SiSn [Imm2]
functional: r²SCAN+rVV10
volume: 28.3 Å³/atom

cubic GaP, under 1.5 GPa pressure
functional: MACE-MPA-0 (machine-learned potential)
volume: 20.5 Å³/atom
measured: GaP (F-43m) at ambient pressure: volume 20.24 Å³/atom (diffraction)

TiNbMoAl5 [#123]
functional: DFT (PBEsol)
volume: 15.6 Å³/atom

gamma-MoC [P-6m2]
functional: DFT (PBE)
volume: 10.4 Å³/atom

BaAlGeH [#156], uniaxial strain ε = -1.6% along [0001]
functional: SevenNet-0 (machine-learned potential)
volume: 21.9 Å³/atom
measured: unstrained BaAlGeH (P3m1): volume 21.32 Å³/atom (300 K, diffraction)

half-Heusler TiCoSb [#216], under 2 GPa pressure
functional: DFT (PBEsol)
volume: 16.2 Å³/atom

HfZrCSi [#123]
functional: SevenNet-0 (machine-learned potential)
volume: 16.7 Å³/atom

Ti2NbCN2 [#107]
functional: r2SCAN meta-GGA
volume: 10.2 Å³/atom